Computed values

CdSiN₂ in R3m, #160, biaxial ε_∥ = -0.5%, (0001) plane by PET-MAD-S 1.6 (machine-learned potential) -> atomic volume 12 Å3/atom
Mo₃RuCN₃ in P3m1, #156 by SevenNet-l3i5 (machine-learned potential) -> atomic volume 10 Å3/atom
rock-salt KBr in Fm3̄m, #225 by DFT-LDA -> atomic volume 32 Å3/atom; vs experiment: volume 35.69 Å³/atom (diffraction)
ordered HfS₀.₅Se₁.₅ in P3m1, #156 by MACE-MPA-0+D3(BJ) (machine-learned potential) -> atomic volume 23 Å3/atom
CrTaTe₄ in P2/m, #10, +1% strain applied along the [010] axis by rev-vdW-DF2 -> atomic volume 27 Å3/atom
cubic AlSb, -0.8% strain applied along the [110] axis by PET-MAD-S 1.6 (machine-learned potential) -> atomic volume 29 Å3/atom; vs experiment: unstrained AlSb (F-43m): volume 28.86 Å³/atom (diffraction)
MoRu in P-6m2 by PET-OMAD-S (machine-learned potential) -> atomic volume 14 Å3/atom
Au₄O₃S₃ in C2, #5 by DFT-LDA -> atomic volume 16 Å3/atom
TaSi₅C₆ in P3m1, #156 by MACE-MPA-0 (machine-learned potential) -> atomic volume 11 Å3/atom
BaAg₂SnSe₄ in I222, #23 by GGA-PBE -> atomic volume 30 Å3/atom; vs experiment: volume 27.81 Å³/atom (298 K, diffraction)
AuVTe₂ in P3̄m1, #164 by GGA-PBE (remark: not the ground state) -> atomic volume 24 Å3/atom
L12 Pt₃Zn in Pm3̄m, #221 by BLYP -> atomic volume 16 Å3/atom; vs experiment: volume 14.75 Å³/atom (diffraction)
WV₃N₄ in P3̄m1, #164 by PET-MAD-S 1.6 (machine-learned potential) -> atomic volume 9 Å3/atom
CaIn in Pm3̄m, #221 by PW91 -> atomic volume 29 Å3/atom
farringtonite Mg₃P₂O₈ by SevenNet-0 (machine-learned potential) -> atomic volume 13 Å3/atom; vs experiment: volume 10.99 Å³/atom (diffraction)
GaInO₃ in R32, #155, -0.75% strain applied along the [0001] axis by r²SCAN -> atomic volume 11 Å3/atom; vs experiment: unstrained GaInO3 (P63/mmc): volume 11.42 Å³/atom (diffraction)
AgNaO in P4/mmm by GGA-PBE -> atomic volume 16 Å3/atom; vs experiment: AgNaO (I-4m2): volume 17.37 Å³/atom (diffraction)
anatase-type ZrO₂ by DFT-LDA -> atomic volume 14 Å3/atom; vs experiment: ZrO2 (P21/c): volume 11.74 Å³/atom (diffraction)
MnCoGe in P6₃/mmc, #194, biaxial ε_∥ = +1%, (0001) plane by GGA-PBEsol -> atomic volume 12 Å3/atom
Ti₂NbMoS₈ in C2/m, #12, biaxial ε_∥ = +1%, (100) plane by GGA-PBEsol -> atomic volume 18 Å3/atom
Mo₂SSe₂Te in P3m1, #156, biaxial ε_∥ = -1.5%, (0001) plane by PET-MAD-S 1.6+D3(BJ) (machine-learned potential) -> atomic volume 21 Å3/atom
L10 NiFe in P4/mmm, #123, +1% strain applied along the [001] axis by MACE-MPA-0 (machine-learned potential) -> atomic volume 11 Å3/atom; vs experiment: unstrained NiFe (P4/mmm): volume 11.49 Å³/atom (diffraction)
Ti₃MoSi₄ in Pm, #6, +1% strain applied along the [010] axis by PET-MAD-S 1.6 (machine-learned potential) -> atomic volume 15 Å3/atom
Ga₅AlN₆ in P3m1, #156 by SevenNet-0+D3(BJ) (machine-learned potential) -> atomic volume 11 Å3/atom